First-principles data

crystal & symmetry & case & experimental value & functional & remark & result \\
\hline
δ-tungsten carbide & - & - & formation enthalpy -38.1 kJ/mol (hexagonal, 298 K, error above 10%) & BLYP & - & energy of formation -0.2 eV per atom \\
B3 zinc oxide & - & +2% equibiaxial strain in (111), other strain components zero & unstrained ZnO (zinc blende, F-43m): band gap 3.27 eV & GGA-PBE & - & theoretical band gap 0.6 eV \\
ScGa$_{2}$AlN$_{4}$ & P-42m & - & - & GGA-PBEsol & - & energy of formation -1.0 eV per atom \\
Pt$_{3}$NiGeSi$_{3}$ & Pm & at 4 gigapascals & - & PET-OMat-S (machine-learned potential) & - & volume 15 Å³ per atom \\
Si$_{3}$C$_{5}$ & P-43m & - & - & GGA-PBEsol & - & density 3.285 g/cm³; mean distance to the nearest neighbour 1.733 Å; lattice constant a 4.178 Å; mean distance from the C site to its 4 nearest neighbours 1.781 Å \\
PtNiSi2 & Pmn21 & +0.5% uniaxial strain along [010] & - & GGA-PBEsol & - & lattice constant a 3.466 Å; lattice constant b 5.386 Å; lattice constant c 5.770 Å; density 9.555 g/cm³; mean distance to the nearest neighbour 2.345 Å; shortest distance from Pt to its first shell of neighbours 2.345 Å \\
Li2AgBi & Cmcm & - & - & r²SCAN & - & theoretical smallest direct gap 0.466 eV \\
antimony telluride & R-3m & -2% (0001) biaxial strain & unstrained Sb2Te3 (rhombohedral, R-3m): highest zone-centre phonon 165 cm⁻¹ (Raman spectroscopy) & PBE+D3(BJ) & without LO-TO splitting & top optical phonon 175 cm⁻¹ \\
K$_{3}$CrF$_{7}$ & P4/mbm & - & - & GGA-PBE & - & largest spin moment on one atom 1.843 μB \\
InGaZnO4 & R3m & -1% biaxial strain in the (0001) plane & unstrained InGaZnO4 (R-3m): band gap 3.27 eV (powder, optical gap) & GGA-PBEsol & - & theoretical band gap 1.2 eV \\
hafnium silicate & P2 & -2.25% strain along the [010] axis, no transverse cell relaxation & - & r²SCAN & - & uniaxial stress, positive in tension -2.898 GPa \\
CuGaCl$_{4}$ & C2/m & - & - & MACE-MPA-0+D3(BJ) (machine-learned potential) & without LO-TO splitting & top optical phonon 275 cm⁻¹ \\
Cs$_{2}$Pt$_{3}$S$_{2}$Se$_{2}$ & Fmm2 & +1.5% uniaxial deformation along [100] & - & HSE06@PBE & - & theoretical band gap 2.4 eV \\
Fe$_{2}$Si$_{5}$ & P4/mmm & - & - & GGA-PBE & - & energy of formation -0.3 eV per atom \\
TiMoAl$_{6}$ & C2/m & - & - & PET-OMat-S (machine-learned potential) & - & energy of formation -0.4 eV per atom \\
In3Ga4AlAs8 & Pm & +2% biaxial strain in the (001) plane & - & PET-OMat-S (machine-learned potential) & - & energy relative to the unstrained cell 6.966 meV/atom; mean in-plane stress, positive in tension 2.137 GPa \\
Ge$_{3}$Si$_{3}$N$_{8}$ & C2 & +3% (001) biaxial strain & - & GGA-PBEsol & - & theoretical band gap 2.4 eV \\
In$_{3}$La & P4/mmm & same cell size and shape as Li$_{3}$La & unstrained In3La (Pm-3m): Debye temperature 168.5 K (calorimetric, from lattice specific heat above 20 K) & PET-OMAD-S (machine-learned potential) & - & elastic constant C44 19.83 GPa; Poisson's ratio (Hill average) 0.302; longitudinal speed of sound in a polycrystal 3.377 km/s; transverse speed of sound in a polycrystal 1.797 km/s; elastic Debye temperature 199.6 K \\
MgScSe2I & I-4m2 & at 1.5 GPa & - & DFT-LDA & - & theoretical band gap 1.7 eV \\
h-boron nitride & - & - & - & r2SCAN+rVV10 & doubtful & hole mass (harmonic mean over directions) 0.967 m_e \\
Ta$_{6}$BSi$_{2}$ & P-62m & - & - & PET-OMat-S (machine-learned potential) & - & volume 16 Å³ per atom \\
LiInSeTe & P3m1 & - & - & GGA-PBE & - & shear modulus (Hill average) 12.85 GPa; Young's modulus (Hill average) 34.28 GPa; elastic constant C11 68.23 GPa; elastic constant C12 33.17 GPa; elastic constant C13 15.67 GPa \\
Ni$_{2}$SeTe & - & free-standing 2D crystal, uniaxially strained by +1.2% along a shortest lattice vector & - & rSCAN & doubtful & work function 5.1 eV \\
lanthanum monoxide & Fm-3m & same cell size and shape as CeO & - & GGA-PBEsol & doubtful & density of states within about 0.2 eV of the Fermi level 0.426 states/eV per atom \\
Bi$_{2}$RuAlO$_{6}$ & Fm-3m & at 6 gigapascals & - & GGA-PBEsol & doubtful & largest spin moment on one atom 0.380 μB \\
L12 Pt$_{3}$Ga & - & +1.5% uniaxial deformation along [001] & unstrained Pt3Ga (P4/mbm): volume 14.76 Å³/atom (diffraction) & revTPSS & - & volume 15 Å³ per atom \\
SnGeO$_{2}$ & Cmc2$_{1}$ & - & - & optB88-vdW & - & mean electron mass 0.40 electron masses \\
TiZr$_{3}$O$_{8}$ & Pmmm & - & - & GGA-PBEsol & - & volume 10 Å³ per atom \\
NiAs-type CrTe & P63/mmc & -3% biaxial strain in the (0001) plane, other dimensions held & unstrained CrTe (P63/mmc): saturation moment per atom 1.2 μB (extrapolated to 0 K) & r²SCAN & - & net moment 1.8 μB per atom \\
Sr$_{2}$HfTiO$_{6}$ & P4/m & - & - & GGA-PBE & - & lowest optical phonon at the zone centre (negative if imaginary) -264.7 cm⁻¹ \\
RuSbS & P21/c & - & - & GGA-PBEsol & doubtful & mean electron mass 0.63 electron masses \\
TiOsTe & F-43m & - & - & r²SCAN & - & theoretical smallest direct gap 0.935 eV \\